First-principles data

crystal; symmetry; case; functional; calculated band gap [eV]; lab value
Nowotny–Juza lithium zinc phosphide; -; under 12 GPa pressure; HSE06; 1.70; LiZnP (F-43m) at ambient pressure: band gap 2.04 eV (direct)
CdTe (cadmium telluride); -; under 4.5 GPa pressure; PBE; 0.88; CdTe (β, F-43m) at ambient pressure: band gap 1.44 eV (300 K)
antifluorite lithium sulfide; -; shear strain of +1.5% between the [110] and [001] directions; PBEsol; 3.18; -
zinc-blende aluminum phosphide; F-43m; -; PBE; 1.67; band gap 2.45 eV (300 K, indirect)
rhombohedral yttrium oxyfluoride; R-3m; -; HSE06@PBE; 6.84; band gap 7.2 eV (powder)
rock-salt CaO; Fm-3m; -; HSE06; 5.21; band gap 7.0 eV (NaCl type, approximate value)
alpha-quartz SiO2; P3121; at 2 GPa; HSE06@PBE; 7.84; SiO2 (quartz, P3121) at ambient pressure: band gap 9.0 eV (approximate)
zinc-blende boron phosphide; -; -; WC; 1.14; band gap 2.0 eV (298 K)